Crystal & Symmetry & Case & Theory & Result & experiment \\
\hline
Sr4AsBiO & I4mm & - & PBEsol & elastic modulus C33 73.39 GPa; elastic modulus C44 25.21 GPa; ν (Hill average) 0.230; polycrystalline longitudinal elastic wave velocity vl 3.898 km s⁻¹; speed of sound (shear waves, polycrystal) 2.310 km s⁻¹; Debye characteristic temperature from elastic data 247.8 K & - \\
K2TiTaO6 & Fm-3m & - & SCAN+rVV10 & D(E) averaged from about 0.2 eV below to about 0.2 eV above EF 0.462 states/eV per atom & - \\
ordered SnS0.5Se1.5 & P-1 & - & rev-vdW-DF2 & ΔHf -0.32 eV per atom & - \\
Rb4NaH5 & R-3m & - & PET-MAD-S 1.6+D3(BJ) (machine-learned potential) & incompressibility 14 GPa & - \\
Au4O3 & I4_1/amd & - & BEEF-vdW & average volume per atom 17.5 A^3/atom & - \\
CaZrPbO5 & P-1 & +2.4% uniaxial strain along [100] & PBEsol & lowest ω_opt(Γ) (< 0 if imaginary) 60.51 1/cm; one-third of the trace of the high-frequency dielectric tensor 5.398; mean long-wavelength refractive index 2.323 & - \\
VGa & Cmcm & on the lattice of TaGa & MACE-MPA-0 (machine-learned potential) & lowest ω_opt(Γ) (< 0 if imaginary) 69.08 1/cm & - \\
Ag2In2Te3Se & C2 & - & OFR2 & ΔHf -0.34 eV per atom & - \\
Ag2SnS2Te & Cmc2_1 & - & SevenNet-0+D3(BJ) (machine-learned potential) & incompressibility 51 GPa & - \\
Sn2GeSi9 & P3m1 & - & GFN1-xTB (tight binding) & lowest ω_opt(Γ) (< 0 if imaginary) 31.93 1/cm & - \\
Rb4I3BrF4 & Amm2 & - & r2SCAN+D3(BJ)-ATM & lowest ω_opt(Γ) (< 0 if imaginary) 31.60 1/cm; one-third of the trace of the high-frequency dielectric tensor 2.861; mean long-wavelength refractive index 1.691 & - \\
1T-NiTe2 & P-3m1 & - & r2SCAN+SOC & average volume per atom 23.5 A^3/atom & volume 22.94 Å³/atom (diffraction) \\